{"compound": "CrOCl", "space_group": "Pmmn", "system": "compare: mixture", "method": "GGA-PBEsol", "V0 (PBEsol) [Å3/atom]": 16.49, "PBEsol formation enthalpy ΔHf at 0 K [eV per atom]": -1.599, "maximum local magnetic moment (PBEsol) [μ_B]": 2.38, "observed": "formation enthalpy -139 kcal/mol"}
{"compound": "LuRe2BC", "space_group": "Cmcm", "system": "compare: mixture", "method": "GGA-PBEsol", "V0 (PBEsol) [Å3/atom]": 12.86, "PBEsol formation enthalpy ΔHf at 0 K [eV per atom]": -0.402}
{"compound": "ZrIr2", "space_group": "Fd-3m", "system": "compare: structure", "method": "GGA-PBEsol", "V0 (PBEsol) [Å3/atom]": 16.52, "PBEsol formation enthalpy ΔHf at 0 K [eV per atom]": -0.683, "observed": "volume 16.61 Å³/atom (diffraction)"}
{"compound": "Mo5SiSb2", "space_group": "I4/mcm", "system": "compare: mixture", "method": "GGA-PBEsol", "V0 (PBEsol) [Å3/atom]": 16.04, "PBEsol formation enthalpy ΔHf at 0 K [eV per atom]": 0.032}
{"compound": "PbMo6S8", "space_group": "R-3", "system": "compare: mixture", "method": "GGA-PBEsol", "V0 (PBEsol) [Å3/atom]": 18.17, "PBEsol formation enthalpy ΔHf at 0 K [eV per atom]": -0.755, "maximum local magnetic moment (PBEsol) [μ_B]": 0.00, "observed": "volume 18.63 Å³/atom (diffraction)"}
{"compound": "NiPtGe", "space_group": "Pnma", "system": "compare: structure", "method": "GGA-PBEsol", "V0 (PBEsol) [Å3/atom]": 13.36, "PBEsol formation enthalpy ΔHf at 0 K [eV per atom]": -0.394}